{"compound": "LaZn3As3", "space_group": "Pnma", "method": "HSE06", "calculated band gap [eV]": 0.43}
{"compound": "Sc2SnTe4", "space_group": "C2/m", "method": "HSE06", "calculated band gap [eV]": 0.37}
{"compound": "K4CdV5O15Cl", "space_group": "P4", "method": "HSE06", "calculated band gap [eV]": 3.53}
{"compound": "K8Li8Pb7VF48", "space_group": "P312", "method": "PBE0", "calculated band gap [eV]": 4.20}
{"compound": "InGaS3", "space_group": "Cmc21", "method": "G0W0 with spin-orbit coupling", "calculated band gap [eV]": 3.02, "expt.": "InGaS3 (P61): band gap 2.73 eV (imaging spectroscopic ellipsometry)"}
{"compound": "Te4O9", "space_group": "R-3", "method": "HSE06", "calculated band gap [eV]": 3.61}
{"compound": "Cu2ZnSnTe3Se", "space_group": "P1", "method": "HSE06", "calculated band gap [eV]": 0.78}
{"compound": "Rb3SnO3(NH2)", "space_group": "P-1", "method": "HSE06", "calculated band gap [eV]": 4.09}
{"compound": "rocksalt ScSb", "method": "r2SCAN+rVV10", "calculated band gap [eV]": 0.00}
{"compound": "Ag2Al2Se3S", "space_group": "C2", "method": "HSE06", "calculated band gap [eV]": 2.58}
{"compound": "LuBiO4", "space_group": "P4/nbm", "method": "B3LYP", "calculated band gap [eV]": 2.40}
{"compound": "CuCdAlS3", "space_group": "C2221", "method": "HSE06", "calculated band gap [eV]": 2.41}
{"compound": "La4CoGa", "space_group": "C2/c", "method": "r2SCAN+rVV10", "calculated band gap [eV]": 0.00}
{"compound": "Ca4Zr3TiO12", "space_group": "I4mm", "method": "HSE06", "calculated band gap [eV]": 4.77}
{"compound": "Pb2ZrTiO6", "space_group": "P4mm", "method": "G0W0 with spin-orbit coupling", "calculated band gap [eV]": 3.60}
{"compound": "wurtzite ZnO", "space_group": "P63mc", "method": "HSE06", "calculated band gap [eV]": 2.52, "expt.": "band gap 3.25 eV"}